Computed values

SnHfGe2Si4O16 (space group No. 5)
functional: DFT-PBEsol
remark: doubtful: it includes the strain energy of another functional's geometry
energy of mixing from SnGeSi2O8 and HfGeSi2O8 in the C2 structure: 0.654 meV/atom

Cd6Te5Se (space group P31m), (10-10) surface, 20.8 Å film
functional: DFT-PBEsol
remark: doubtful: it includes the strain energy of another functional's geometry
surface energy: 0.24 J/m²

Zn3Cd2MgO6 (space group No. 8), neutral point defect v_{Cd} (site 2 of 2), 36-atom supercell
functional: PBE+D3
computed widest gap near the Fermi level: 0.854 eV
computed gap between filled and empty levels: 0.000 eV

WSSe (space group No. 160), free-standing 2D crystal, 1 ML
functional: PBEsol+D3(BJ)-ATM
cleavage energy: 0.78 J/m²

Zn6S5Se (space group No. 156), point defect Cl_{S} (site 1 of 5), 5% Cl doping
functional: DFT-PBE
computed widest gap near the Fermi level: 1.271 eV
computed gap between filled and empty levels: 0.000 eV

WNbS3Te (space group No. 156), (0001) biaxial strain ε_∥ = +0.8%, ordered-cell indexing
functional: rVV10
remark: doubtful
density of states within about 0.4 eV of the Fermi level: 0.426 states/eV per atom

Ga3InSb4 (space group No. 215)
functional: revTPSS
energy of mixing from InSb and GaSb in the F-43m structure: 14.17 meV/atom

In4As3N (space group No. 215)
functional: SevenNet-l3i5 (machine-learned potential)
highest zone-centre vibration of the computed cell: 365.9 cm⁻¹
energy of mixing from InAs and InN in the F-43m structure: 116.2 meV/atom

ZnCl2 (zinc(II) chloride) (space group No. 33), (100) face, 6.4 Å thick
functional: PBE0@PBE
electron affinity: 2.19 eV

CdMgS2 (space group No. 166), neutral point defect v_{Mg}, supercell size: 28 atoms, reference: pure elements
functional: PET-OMat-S (machine-learned potential)
formation energy: 4.69 eV

Ir2P (space group Fm-3m), (111) surface, 12.9 Å film
functional: DFT-PBE
mean distance to the nearest neighbour: 2.400 Å
distance between the film's outermost nuclei: 11.07 Å
shortest distance between two atoms: 2.385 Å

rutile germanium(IV) oxide (110), 12.5 Å thick
functional: PET-MAD-S 1.6 (machine-learned potential)
surface energy: 1.12 J/m²

RbCl (space group Pm-3m), (110) surface, 11.0 Å film
functional: DFT-PBEsol
electron affinity: 1.18 eV
measured: RbCl (Fm-3m): electron affinity = 0.5 eV (film, photoelectric yield with synchrotron radiation)

AlBN2, (11-20) surface slab, slab thickness ca. 9 Å, Miller indices {110} referred to the underlying cubic lattice
functional: HSE06@PBE
ionization energy: 5.97 eV

Na2LiGaAs2 (space group Cmce), (110) surface, 9.2 Å film
functional: HSE06@PBE
computed band gap: 1.30 eV

MgLa6In (space group Cm)
functional: DFT-PBE
volume: 33.8 Å³ per atom

Zn2STe (space group No. 156)
functional: DFT-r2SCAN
volume: 24.0 Å³ per atom

Fe4B3 (space group C2/c)
functional: DFT-r2SCAN
density of states within about 0.4 eV of the Fermi level: 0.474 states/eV per atom
spin polarisation near the Fermi level: -27.45 %
largest spin moment on one atom: 2.322 μB

Zn2MgSrRb4F12 (space group No. 139)
functional: PBE+D4
energy of mixing from Rb2MgZnF6 and Rb2SrZnF6 in the P4/mmm structure: -15.52 meV/atom

Sb2Se2Te, point defect Bi_{Te} in a sheet, substitution level 1/7
functional: DFT-HSE06
remark: doubtful: the k-points may have missed a band edge, or a crossing of bands
ionization energy: 5.81 eV

ZnCdTe2 (space group No. 8)
functional: DFT-r2SCAN
shortest distance between two atoms: 2.645 Å

AlCo2Si2 (10-10) (space group No. 164), 10.2 Å thick
functional: DFT-PBE
density of states within about 0.2 eV of the Fermi level: 0.515 states/eV per atom

Tl3AsSe3 (thallium arsenic selenide) (space group No. 160), (11-20) face, 14.6 Å thick
functional: revPBE
computed band gap: 0.97 eV
measured: bulk Tl3AsSe3 (R3m): band gap = 1.3 eV

chalcopyrite zinc tin diphosphide (110), 5.9 Å thick
functional: DFT-PBE
ionization energy: 5.11 eV
measured: ZnSnP2 (I-42d): ionisation energy = 5.2 eV

SeS (selenium monosulfide) (space group No. 123), (001) face, 11.0 Å thick
functional: DFT (LDA)
computed band gap: 0.00 eV

PtNi3Si4 (space group Pmc21), neutral Ni-on-Si antisite (site 3 of 4), 32-atom cell, from the pure elements
functional: PET-OMat-S (machine-learned potential)
formation energy: 0.93 eV

umangite (Cu3Se2)
functional: DFT-PBEsol
formation energy: -0.13 eV per atom
measured: formation enthalpy = -96.8 kJ/mol (298 K)

Ge3SSeTe (space group No. 8), neutral point defect Ge_{Te}, 24-atom supercell
functional: DFT-PBEsol
mean outward shift of the defect site's first shell of neighbours: -0.250 Å
largest shift of a host atom: 0.326 Å

CuAl2 (10-10) (space group No. 164), 7.4 Å thick
functional: PET-OMat-S (machine-learned potential)
surface energy: 0.98 J/m²

ZrSn3C4 (space group P-43m)
functional: DFT-PBEsol
static dielectric constant: 16.1

Pb6S3Se2Te (100) (space group No. 12), 19.2 Å thick
functional: DFT-PBEsol
ionization energy: 4.36 eV

Pd2NiCo3Fe3 (10-10) (space group No. 157), 3.8 Å thick
functional: PET-OMat-S (machine-learned potential)
surface energy: 1.93 J/m²